DFT results

Ir₃Mg (Imm2) was studied in hybrid DFT (HSE06), where its calculated electronic band gap equals 0.00 eV.

SnCdCu₂STe₃ (Cm) was studied in hybrid DFT (HSE06), where its calculated electronic band gap equals 0.78 eV.

Within DFT (LDA), Ru₂Ni₂CaBaGe₄ (C222) is found to have a calculated electronic band gap of 0.00 eV.

Pt4Zn6LiAu (I4/mmm) was studied in AM05, where its calculated electronic band gap equals 0.00 eV.

Within hybrid DFT (HSE06), Cs2MgI4 (I4/mmm) is found to have a calculated electronic band gap of 3.55 eV.

Within hybrid DFT (HSE06), ZnSn₂PbS₄ (Cm) is found to have a calculated electronic band gap of 1.61 eV.

Within hybrid DFT (HSE06), Sn3GeSe4 (Pm) (-2.25% uniaxial strain along [010], other dimensions held) is found to have a calculated electronic band gap of 0.67 eV.

Within AM05, TiAs (P4/nmm) is found to have a calculated electronic band gap of 0.00 eV. Experiment gives TiAs (P63/mmc) a band gap of 0 eV (metallic, no gap).

Zn₂HgBe₃Te₆ (P3m1) was studied in hybrid DFT (HSE06), where its calculated electronic band gap equals 1.53 eV.

Within EV93, SnAl₂Te (I4̄2d) is found to have a calculated electronic band gap of 1.30 eV.

Within B3PW91, CsK2InCl6 (R3) (-1% biaxial strain in the (0001) plane) is found to have a calculated electronic band gap of 5.45 eV.

RhTiAs (F4̄3m) (-1% strain applied along the [111] axis) was studied in evGW@r2SCAN, where its calculated electronic band gap equals 1.32 eV.

HgPbSe₂ (P3m1) was studied in MN12-SX, where its calculated electronic band gap equals 0.81 eV.

Ga₄InMgSe₈ (F4̄3m) was studied in DFT (r2SCAN), where its calculated electronic band gap equals 0.00 eV.

Within DFT (LDA), AgScSe₂ (R3m) (-1.5% strain applied along the [0001] axis) is found to have a calculated electronic band gap of 0.59 eV.

ZnMgTi₂Lu₄N₂ (I4/mmm) was studied in DFT (r2SCAN), where its calculated electronic band gap equals 0.00 eV.

SnNiCa (P4/nmm) (using the CaNiGe cell parameters) was studied in DFT (PBEsol), where its calculated electronic band gap equals 0.00 eV.

Within hybrid DFT (HSE06), Au5Cu (Pmmm) is found to have a calculated electronic band gap of 0.00 eV.

Within SCAN0, TaLiNaCsS₄ (I4̄) (under an applied pressure of 2 GPa) is found to have a calculated electronic band gap of 4.52 eV.

Within HSEsol, ordered Hf₀.₂₅Zr₀.₇₅C (I4/mmm) is found to have a calculated electronic band gap of 0.00 eV.

SnGe₂SiO₈ (P4̄) was studied in hybrid DFT (HSE06), where its calculated electronic band gap equals 5.28 eV.

Within hybrid DFT (HSE06), Zn₄As₂IBr (I4̄) ((100) in-plane biaxial strain of +0.8%) is found to have a calculated electronic band gap of 2.14 eV.

IrKS₂ (R3m) was studied in SOGGA11-X, where its calculated electronic band gap equals 4.39 eV.

Within hybrid DFT (HSE06), Cu₂MgSr (R3m) (using the SrMgZn₂ cell parameters) is found to have a calculated electronic band gap of 0.00 eV.